Q: What does PBEsol give for Mg<sub>5</sub>ZnO<sub>6</sub> (space group P-4m2, No. 115)?
A: The mean atomic volume is 14.5 Å3/atom.

Q: What does PBEsol give for Al<sub>2</sub>CS (space group P-4m2, No. 115) (strained +2.25% in shear between [001] and [110])?
A: The computed electronic band gap is 0.28 eV.

Q: What does vdW-DF-cx give for Cd<sub>2</sub>YAsO<sub>6</sub> (space group R3, No. 146)?
A: The mean atomic volume is 12.3 Å3/atom.

Q: What does WC give for alpha-Sn (+1.6% uniaxial deformation along [001], cell otherwise fixed)?
A: The DOS near E<sub>F</sub> (about ±0.2 eV) is 0.090 states/eV per atom.

Q: What does r²SCAN give for AgZnAsO4 (space group I-4)?
A: The effective mass of electrons is 0.35 m_e.

Task: estimate the LDA result for α′-Ag3In (space group Pm-3m).
Answer: wavenumber of the lowest-lying optical phonon at the Brillouin zone centre (negative if imaginary) 100.4 cm^-1

Q: What does LDA give for KO (space group P6<sub>3</sub>/mmc, No. 194) (remark: without LO-TO splitting)?
A: The highest phonon wavenumber at q = 0 (without LO–TO splitting) is 840 cm^-1.
When KO (Cmce) is measured, the highest zone-centre phonon is 762 cm⁻¹ (powder, Raman).

Q: What does LDA give for SrGe<sub>2</sub>S<sub>3</sub> (space group P-3m1, No. 164) (remark: without LO-TO splitting)?
A: The highest phonon wavenumber at q = 0 (without LO–TO splitting) is 279 cm^-1.

Task: estimate the PBEsol result for La<sub>5</sub>YSnSiC<sub>2</sub> (space group Immm, No. 71).
Answer: mean atomic volume 25.9 Å3/atom

Q: What does HSE06 give for CdSb<sub>2</sub> (space group P-3m1, No. 164)?
A: The C<sub>13</sub> is 30.58 GPa, the C<sub>33</sub> is 57.52 GPa, the C<sub>44</sub> is 22.52 GPa, the Poisson's ratio from the Hill-averaged bulk and shear moduli is 0.292, the polycrystalline longitudinal sound velocity is 3.083 km s⁻¹ and the polycrystalline transverse sound velocity is 1.671 km s⁻¹.

Task: estimate the PBEsol result for Li<sub>2</sub>CuSbS<sub>4</sub> (space group I-4, No. 82).
Answer: E<sub>form</sub> -0.66 eV/atom

Task: estimate the DD-RSH-CAM result for CaZn<sub>3</sub>SeTe<sub>3</sub> (space group R3m, No. 160).
Answer: computed electronic band gap 2.74 eV